Simulation summary

## Mo3TlSe3 (P63/m)
a Pourbaix diagram (r2SCAN, with tabulated energies of ions and oxides) results
proportion of atoms other than O and H forming aqueous or gaseous species at 0 V and pH 0: 36 %
Pilling–Bedworth ratio for the O-containing solids formed at pH 0 and 0 V: 0.0
aqueous decomposition free energy ΔG_pbx at 0 V and pH 0: 0.36 eV atom⁻¹

## Chevrel-phase Mo6PbSe8
a Pourbaix diagram (r2SCAN, with tabulated energies of ions and oxides) results
proportion of atoms other than O and H forming aqueous or gaseous species at 0 V and pH 0: 20 %
Pilling–Bedworth ratio for the O-containing solids formed at pH 0 and 0 V: 0.0
aqueous decomposition free energy ΔG_pbx at 0 V and pH 0: 0.26 eV atom⁻¹